Within r²SCAN, tetragonal Cr₄Fe (I4/m, #87) is found to have a net moment of 0.5 μB/atom.

monoclinic SbSe₂ (C2/m, #12) ((001)-plane biaxial strain: +1%) was studied in rVV10 (remark: doubtful), where its mean electron mass equals 0.15 m_e.

tetragonal Sc₂Au (I4/mmm, #139) was studied in TPSS, where its density of states within about 0.2 eV of the Fermi level equals 1.843 states/eV per atom and its mean Fermi velocity equals 2.113 10⁵ m/s.

hexagonal Hf₄GaC₂Te (P6̄m2, #187) was studied in r²SCAN, where its volume equals 17 Å³/atom.

Within GGA-PBEsol, trigonal Ga₄Al₂As₃Bi₃ (P3m1, #156) (at the lattice parameters of Ga₄Al₂As₃Sb₃) is found to have a bulk modulus of 65 GPa.

wurtzite InAs (P6₃mc, #186) was studied in GGA-PBEsol, where its elastic constant C44 equals 20.94 GPa, its Poisson's ratio (Hill average) equals 0.301, its Vickers hardness (empirical estimate) equals 3.840 GPa, its longitudinal speed of sound in a polycrystal equals 4.004 km/s, its transverse speed of sound in a polycrystal equals 2.135 km/s and its elastic Debye temperature equals 233.2 K. Measurements on InAs (F-43m) find a Poisson's ratio of 0.28 (polycrystal), a Knoop hardness of 4.22 GPa, a longitudinal speed of sound of 4.28 km/s and a transverse speed of sound of 2.35 km/s. Measurements on InAs (sphalerite, F-43m) find a Debye temperature of 249 K.

Within PET-OMat-S (machine-learned potential), tetragonal Mo₄Ir (I4/m, #87) is found to have an energy of formation of 0.0 eV/atom.

Within MACE-MPA-0 (machine-learned potential), monoclinic Pd₂AgS₄ (P2/m, #10) is found to have a bulk modulus of 71 GPa.

Within HSE06+D3, GeBr4 (I-42m) (at 3 GPa) is found to have a change in volume of -25.67 %.

Within PBEsol+SOC, tetragonal CsRb₂RhO₄ (I4̄m2, #119) is found to have a net moment of 0.2 μB/atom.

Within DFT-LDA, tetragonal RbAuC₂ (P4/mmm, #123) is found to have a bulk modulus of 42 GPa.

orthorhombic Nb₄MnRu (Pmmn, #59) was studied in r²SCAN, where its energy of formation equals -0.1 eV/atom.

tetragonal Pd₅Ag₂Te (I4mm, #107) was studied in GGA-PBEsol, where its lattice constant a equals 6.662 Å and its density equals 11.33 g/cm³.

Within GGA-PBEsol, cubic Zr₂Pt₆B (Fm3̄m, #225) is found to have a lowest optical phonon at the zone centre (negative if imaginary) of 52.42 cm⁻¹.

Within r²SCAN, LuBiO3 (R3c) is found to have an elastic constant C44 of 29.98 GPa, a Poisson's ratio (Hill average) of 0.276, a longitudinal speed of sound in a polycrystal of 3.268 km/s, a transverse speed of sound in a polycrystal of 1.818 km/s and an elastic Debye temperature of 243.1 K.

cubic TiCoPtAl (F4̄3m, #216) (ε_[001] = -2.4%, uniaxial) was studied in PBEsol+DMFT, where its largest lasting moment of a d shell in the paramagnet equals 1.076 μB and its largest instantaneous moment of a d shell equals 1.597 μB.